Computed values

SnPtS2TeSe in C2/m, +2.4% uniaxial strain along [010] / rVV10 / density of states within about 0.4 eV of the Fermi level: 0.219 states/eV per atom / energy relative to the unstrained cell: 3.621 meV/atom / uniaxial stress, positive in tension: 1.895 GPa
ScAlTa2O8 in Imm2, no. 44 / r2SCAN meta-GGA (remark: without LO-TO splitting) / highest zone-center phonon frequency: 867 cm⁻¹
PbGeTe4 in I422, no. 97 / AM05 (remark: doubtful: the cell and its end members may not have kept one structure) / energy of mixing from PbTe2 and GeTe2 in the I4/mcm structure: 31.73 meV/atom
Li2Ga2Se3Te in C2, -2% biaxial strain in the (010) plane / PET-OMat-S (machine-learned potential) / volume: 25.1 Å³ per atom
BaPdO3 in Pm-3m, no. 221 / vdW-DF-C09 / formation energy: -1.74 eV per atom
Ru in Fm-3m / EAM (force field) / volume: 14.3 Å³ per atom [experimental value: Ru (P63/mmc): volume 13.57 Å³/atom (diffraction)]
Co3Ga2B2 in Cmmm, no. 65 / HSEsol / density of states within about 0.2 eV of the Fermi level: 0.356 states/eV per atom
MgTiAu4 in Cmmm / HSE06 hybrid DFT / bulk modulus: 141 GPa